Crystal; Space group; Case; Theory; Remark; Result; observed
monoclinic lanthanum scandium lutetium oxide La2ScLuO6; No. 6; -; r2SCAN; -; computed band gap 4.16 eV; -
Fe; Fm-3m; +4.5% biaxial strain in the (110) plane, other dimensions held; PBE; doubtful; "energy relative to the unstrained cell 14.93 meV/atom; mean in-plane stress, positive in tension -7.927 GPa"; -
trigonal magnesium cobalt oxide MgCoO2; No. 156; -; rigid-ion Morse (force field); not the ground state; bulk modulus 117 GPa; -
GaN; P63/mmc; -; PBE; -; "lowest optical phonon at the zone centre (negative if imaginary) -42.92 cm⁻¹; mean electronic relative permittivity 9.340"; GaN (wurtzite, P63mc): electronic permittivity = 5.35 (high-frequency)
orthorhombic Al2SiO5; No. 63; -; PBEsol; -; energy of formation -2.95 eV/atom; Al2SiO5 (sillimanite, Pnma): formation enthalpy = -2586.4 kJ/mol (298 K)
tetragonal intermetallic MnFePt6; No. 123; -; LAK; doubtful: it includes the strain energy of another functional's geometry; energy of formation -0.44 eV/atom; -
trigonal Cd2OS; No. 156; biaxially strained by +3.6% in the (0001) plane; PBEsol; -; "energy relative to the unstrained cell 14.69 meV/atom; mean in-plane stress, positive in tension 3.182 GPa"; -
trigonal HfZr4S5Se5; No. 156; -; r2SCAN; -; hole mass (harmonic mean over directions) 0.291 m_e; -
tetragonal intermetallic NiW; No. 123; -; PET-OMat-S (machine-learned potential); -; lowest optical phonon at the zone centre (negative if imaginary) 165.4 cm⁻¹; -
orthorhombic Al3PSb2; No. 44; -; LDA; -; bulk modulus 65 GPa; -
CoNiO4; R-3m; -; PBE+D3(BJ); -; net moment 0.16 μB/atom; -
monoclinic intermetallic Fe2Ni5; No. 12; biaxially strained by +1.5% in the (001) plane; SevenNet-l3i5 (machine-learned potential); -; volume 11.1 Å³/atom; -
anatase-type SnO2; -; (100) plane strained biaxially by -4.5%, remaining dimensions unchanged; PBE; -; mean electron mass 0.27 m_e; unstrained SnO2 (P42/mnm): electron mass = 0.3 m_e (density-of-states)
trigonal scandium indium nitride Sc2InN3; No. 164; -; PBEsol; -; bulk modulus 202 GPa; -
tetragonal intermetallic PtCu; No. 141; -; MACE-MPA-0 (machine-learned potential); -; energy of formation -0.12 eV/atom; -
TiW2HfSi4; Pmm2; -; r²SCAN+rVV10; -; density of states within about 0.2 eV of the Fermi level 0.374 states/eV per atom; -
2H-WSe2; -; biaxially strained by -1.2% in the (0001) plane; GFN1-xTB (tight binding); -; "energy relative to the unstrained cell 3.490 meV/atom; mean in-plane stress, positive in tension -2.539 GPa"; -
molybdenum oxide MoO3; -; 2D sheet, biaxial strain ε_∥ = -1%; WC; -; computed band gap 1.21 eV; -
marcasite FeS2; Pnnm; -; GW (G0W0 from PBE); -; computed smallest direct gap 1.272 eV; -
orthorhombic lead zirconium titanium oxide Pb2ZrTiO6; No. 25; biaxially strained by -1.5% in the (100) plane; PBE; -; "lattice constant a 4.114 Å; lattice constant b 5.689 Å; lattice constant c 5.854 Å; density 7.871 g/cm³; mean distance to the nearest neighbour 2.057 Å; shortest distance from Pb to its first shell of neighbours 2.377 Å"; -
tetragonal manganese selenide MnSe; No. 119; -; PBEsol; -; volume 23.0 Å³/atom; MnSe (P63mc): volume = 24.70 Å³/atom (diffraction)
monoclinic molybdenum telluride MoTe2; No. 11; biaxially strained by +4.5% in the (001) plane; PBE+D3(BJ); -; "density of states within about 0.4 eV of the Fermi level 0.434 states/eV per atom; energy relative to the unstrained cell 45.18 meV/atom; mean in-plane stress, positive in tension 6.402 GPa"; -
trigonal Hg6S5Se; No. 164; using the Pb6S5Se cell parameters; PBEsol; -; "mean distance to the nearest neighbour 2.818 Å; mean distance from the Hg site to its 6 nearest neighbours 2.980 Å"; -
rutile-type CoF2; -; (001) plane strained biaxially by -4.5%, remaining dimensions unchanged; PBE+U; -; computed band gap 3.34 eV; -